Computed values

G0W0 with spin-orbit coupling predicts that monoclinic Sc3InS6 (C2/c) has a calculated band gap of 2.58 eV.
HSE06 gives Ca2AsI (R-3m) a calculated band gap of 2.28 eV.
r²SCAN predicts that the tetragonal Eu2VO4(211) surface (I4/mmm) has a surface energy per unit area of 1.27 J m-2.
r²SCAN+rVV10 predicts that cubic Ni5S8 (F-43m) has a surface energy of the most stable facet and termination of 0.63 J m-2.
r²SCAN+DMFT at 600 K with a fixed double counting predicts that MnCoAl2 (P4/mmm) (double counting: fixed, kelvin: 600) has a spectral weight on magnetic ions normalised to the total at the poorer edge of the DMFT energy gap, assigned 0 if there is no gap or a broad band sets it of 0.00 %.
r²SCAN gives TlNbB2O6 (Pna21) a shear modulus of elasticity of 26 GPa and an elastic modulus (E) of 64 GPa.
HSE06 gives LiMoO2(AsO4) (Pna21) a calculated band gap of 4.10 eV.
r²SCAN predicts that orthorhombic SrPdAl (Pbcm) has a magnetic moment of 0.00 Bohr magnetons per atom.
r²SCAN predicts that orthorhombic MgIrO4 (Cmmm) has a shear modulus of elasticity of 78 GPa and an elastic modulus (E) of 202 GPa.
HSEsol predicts that trigonal Li17RhTa18O36 (P-3m1) has a formation energy per atom of -2.48 eV per atom.
r²SCAN predicts that HfGeO4 (I41/amd) (no spin) has a formation energy per atom of -2.81 eV per atom.
r²SCAN+U gives monoclinic Mg2Mn(PO4)2 (P21/c) a calculated density of 2.96 g/cc and an energy relative to competing phases of 4 meV per atom.
r²SCAN gives the (010) facet of calcio-olivine (dicalcium silicate) (against: SiC) (remark: about 0.4 eV more on a face of like energy) a semilocal ionisation potential IP = E_vac − EV of 5.19 eV and a semilocal EA of 0.39 eV.
r²SCAN gives orthorhombic Ta3MoCo2 (Fmm2) a calculated density of 13.98 g/cc, an energy relative to competing phases of 72 meV per atom and a total density of states (TDOS) at EF of 0.79 per eV per atom.
r²SCAN gives orthorhombic CaYb2O4 (Pnma) a V/N of 13.2 Å^3/atom. Experiment gives it a volume of 13.37 Å³/atom (diffraction).
r²SCAN gives Zr2AlN (P63/mmc) a surface energy of the most stable facet and termination in the N-rich limit of 1.61 J m-2 and a work function of the most stable termination of the lowest-energy surface in the N-rich limit of 3.65 eV.